Compound & Space group & Case & Theory & Remark & Volume [Å³/atom] & experimental value \\
\hline
Co2NiSi6 & P-3m1, #164 & -3.6% (0001) biaxial strain & GGA-PBE & - & 13 & - \\
corundum divanadium trioxide & - & under uniaxial strain of -1.2% in the [0001] direction & MACE-MPA-0 (machine-learned potential) & doubtful: it relaxed to a cell whose proportions differ from the given one's by over 8% & 11 & unstrained V2O3 (R-3c): volume 9.91 Å³/atom (diffraction) \\
Y2TiCoO6 & Fm-3m, #225 & - & SevenNet-l3i5 (machine-learned potential) & - & 11 & - \\
W2Nb3 & Fmmm, #69 & - & GGA-PBEsol & - & 17 & - \\